Computed values

InBiOTe (Cmme) (at 1.5 GPa) was studied in MACE-MPA-0 (machine-learned potential), where its volume equals 24 Å³ per atom. Within WC, AgNa2LaI6 (R3) is found to have a volume of 38 Å³ per atom. Within GGA-PBEsol, Ag2MgSnCl6 (R3) is found to have a static permittivity of 15. Within GW (G0W0 from PBEsol), β-CoGa (+3% biaxial strain in the (111) plane, other dimensions held) is found to have a density of states within about 0.2 eV of the Fermi level of 0.780 states/eV per atom and a mean Fermi velocity of 2.120 10⁵ m/s. Experimentally, ZrS3 (P21/m) has an electron mobility of 10.3 cm²/(V s) (2.3e+16 carriers per cm³, 289 K, Hall mobility, Hall effect). Within PBEsol on HSE06 bands+SOC, ZrS3 (P2_1/m) (+2.25% uniaxial strain along [100]) is found to have an electron mobility at 300 K (mean over directions) of 46.85 cm²/(V s), an electron mobility at 300 K (along the stress) of 41.47 cm²/(V s), an electron mobility at 300 K (across the stress, on average) of 49.55 cm²/(V s), a hole mobility at 300 K (mean over directions) of 30.84 cm²/(V s), a hole mobility at 300 K (along the stress) of 47.82 cm²/(V s) and a hole mobility at 300 K (across the stress, on average) of 22.35 cm²/(V s). Within GGA-PBEsol, CsAsTe2 (R3m) is found to have a shear modulus (Hill average) of 17.27 GPa, a Young's modulus (Hill average) of 43.78 GPa, an elastic constant C11 of 50.89 GPa, an elastic constant C12 of 18.34 GPa and an elastic constant C13 of 21.25 GPa. Within DFT-LDA, BaSi2 (P6_3/mmc) is found to have a density of states within about 0.4 eV of the Fermi level of 0.337 states/eV per atom. TiZrNb2Si2 (I4mm) was studied in HSE, where its volume equals 17 Å³ per atom. Within r²SCAN, Ba3GeO (Imma) is found to have a density of 5.362 g/cm³, a mean distance to the nearest neighbour of 2.838 Å, a lattice constant a of 7.578 Å, a lattice constant b of 10.80 Å, a lattice constant c of 7.579 Å and a mean distance from the Ge site to its 5 nearest neighbours of 3.419 Å. Li5NCl2 (R-3m) was studied in GGA-PBEsol, where its theoretical band gap equals 2.0 eV. Within GGA-PBEsol, MoCo3 (P6_3/mmc) (on the lattice of MoRh3) is found to have a net moment of 0.3 μB per atom. PbSe2 (I4/mcm) (+1.5% uniaxial strain along [100], other dimensions held) was studied in PET-OMAD-S (machine-learned potential) (remark: without LO-TO splitting), where its top optical phonon equals 248 cm⁻¹.